Crystal & Symmetry & System & experimental value & Functional & Theoretical band gap E$_g$ [eV] \\
\hline
CdHg$_5$S$_2$Se$_4$ & No. 1 & - & - & r2SCAN+rVV10 & 0.0 \\
orthorhombic tungsten monoboride & - & ε_[010] = -2.4%, uniaxial & unstrained WB (Cmcm): band gap = 0 eV (a metal, no gap) & LDA & 0.0 \\
Ga4AlPSb4 & R3m & - & - & BLYP & 0.0 \\
AlBN2 & Pm & -1.5% biaxial strain in the (100) plane & - & LDA & 1.2 \\
Cu5InSb & P4/mmm & - & - & BEEF-vdW & 0.0 \\
fluorite-type PtSn$_2$ & - & biaxially strained by -1% in the (111) plane & - & HSE06 & 0.0 \\
Mg2CdZnTe4 & Pmm2 & - & - & evGW0@r2SCAN & 2.9 \\
ordered Rb$_2$NaAs$_{0.5}$P$_{0.5}$ & No. 187 & at the lattice parameters of K$_4$Na$_2$AsP & - & M08-HX & 2.5 \\
RbZnP & No. 129 & - & - & WC & 0.3 \\
HfZrPtS$_6$ & No. 156 & - & - & HSE06+D3(BJ) & 1.0 \\
MgAl$_2$Se$_4$ & No. 166 & - & - & r2SCAN+rVV10 & 1.7 \\
LuAl2N3 & Imm2 & - & - & AM05 & 2.1 \\
TiAuAl$_2$ & No. 123 & - & - & vdW-DF3-opt1 & 0.0 \\
ordered Sn$_{0.8}$Si$_{0.2}$S$_{0.8}$Se$_{1.2}$ & No. 156 & - & - & evGW0@r2SCAN & 1.0 \\
Cs$_2$CaCd$_2$Te$_4$ & No. 12 & - & - & evGW0@r2SCAN & 2.8 \\
triiodoborane & No. 176 & at 2 gigapascals & - & r2SCAN+D3(BJ) & 2.7 \\